Calculated properties

## Zn2Pb2STe2Se (#6)
DFT-LDA results
calculated minimum direct energy gap: 0.956 eV

## SnNa2H6 (#225)
GGA-PBEsol results
remark: doubtful: the gap is so narrow that the bands may be crossed or inverted
calculated minimum direct energy gap: 0.539 eV

## Sc2O3 (#148)
HSE results
calculated minimum direct energy gap: 5.960 eV
experimental value: Sc2O3 (cubic, Ia-3): band gap = 6.0 eV

## BaSbAsO6 (#149), under an applied pressure of 16 GPa
DD-r2SCANH results
calculated minimum direct energy gap: 7.380 eV

## PbMg4SeTe4 (I4/mmm)
HISS+SOC results
calculated minimum direct energy gap: 1.184 eV

## quartz-type GeO2, applied [1-100]–[11-20] shear of +6.75%
GW (G₀W₀@r2SCAN) results
calculated minimum direct energy gap: 6.468 eV
experimental value: unstrained GeO2 (hexagonal, quartz type, P3121): band gap = 6.6 eV

## YSeO3F (#11), +1.5% uniaxial deformation along [100], cell otherwise fixed
GW (G₀W₀@r2SCAN) results
calculated minimum direct energy gap: 6.847 eV

## Zn2LiCsP2 (#164)
mBJ results
calculated minimum direct energy gap: 2.010 eV

## Ta2O5 (#65)
DD-r2SCANH results
calculated minimum direct energy gap: 4.979 eV
experimental value: Ta2O5 (Amm2): band gap = 4.0 eV (powder, diffuse reflectance)

## anatase-type SnO2
HSE results
calculated minimum direct energy gap: 3.939 eV
total-energy difference E − E_Pnma: -114.5 meV/atom
experimental value: SnO2 (P42/mnm): band gap = 3.6 eV (300 K, optical)

## Pd4Y3LaO10 (#6)
HSE results
calculated minimum direct energy gap: 3.017 eV

## MgAg2SnS4 (P-42m)
HSE results
calculated minimum direct energy gap: 1.629 eV

## Cd4SSeTe2 (#111)
PBE0 results
calculated minimum direct energy gap: 1.848 eV

## Ta2SrBa3O9 (#164), under biaxial strain of +2.4% in the (10-10) plane
HISS results
calculated minimum direct energy gap: 5.798 eV
strain energy per atom: 10.07 meV/atom
avg. in-plane stress (+ = tension): 4.221 GPa

## Al3In2P4Sb (#8)
HSE results
calculated minimum direct energy gap: 2.047 eV

## Cs3F2Br (P-3m1), -4.5% biaxial strain in the (10-10) plane
HSE results
calculated minimum direct energy gap: 5.571 eV

## BAl4SbAs4 (#44), under an applied pressure of 6 GPa
HLE17 results
calculated minimum direct energy gap: 2.001 eV

## PbO (#198), at the lattice parameters of SnO
TASK results
calculated minimum direct energy gap: 3.355 eV
experimental value: unstrained PbO (P4/nmm): smallest direct gap = 2.84 eV (300 K, optical absorption)

## InSc2N3 (#71), +1% axial strain in the [100] direction
HSE results
calculated minimum direct energy gap: 2.883 eV

## GeSi2 (#141), under an applied pressure of 1 GPa
GFN1-xTB (tight binding) results
calculated minimum direct energy gap: 0.148 eV

## SnHgCuNaSSe3 (#1)
PBEsol0 results
calculated minimum direct energy gap: 1.515 eV

## TiZrBr8 (#3), at the lattice parameters of HfZrBr8
HSE06+D3 results
calculated minimum direct energy gap: 3.176 eV

## Zn2Rb2PAs (#187), at the lattice parameters of K2Zn2PAs
r²SCAN results
calculated minimum direct energy gap: 1.170 eV

## LaYCu2O4 (P-3m1)
r2SCANh results
calculated minimum direct energy gap: 3.780 eV

## BaYCuSe3 (Cmcm)
LDA+U results
calculated minimum direct energy gap: 1.258 eV

## K3GeSe3 (#12), -3.6% biaxial strain parallel to (010), zero out-of-plane strain
HSE results
calculated minimum direct energy gap: 2.984 eV

## AgAl4LaS8 (#160)
HSE results
calculated minimum direct energy gap: 2.527 eV
hole conductivity effective mass (directional harmonic mean): 0.789 mₑ

## Sn3CdPb2S6 (#12)
HSE results
calculated minimum direct energy gap: 1.003 eV
hole conductivity effective mass (directional harmonic mean): 0.246 mₑ

## CaHfGeO5 (C2/c)
RS-DDH+SOC results
calculated minimum direct energy gap: 6.632 eV

## B5N3PAs (#44), under an applied pressure of 4 GPa
evGW0@r2SCAN results
calculated minimum direct energy gap: 1.317 eV

## AlGaAs2 (#26)
GGA-PBEsol results
calculated minimum direct energy gap: 0.982 eV

## GaCuNaBO4 (#82)
MS1 results
calculated minimum direct energy gap: 0.774 eV